Simulation summary

DFT (PBEsol) gives perovskite KMgF3 a unit-cell parameter a of 3.991 Å. Experiment gives it a = 3.99 Å (diffraction).
r2SCAN meta-GGA predicts that La substituting for Ba in BaAlBO3F2 (P-62c) (25% La) has a unit-cell parameter a of 4.877 Å, a c of 9.256 Å, a ⟨dNN⟩ (dopant site, 12-fold coordination) of 2.826 Å and a relative change in mean atomic volume of -1.414 %.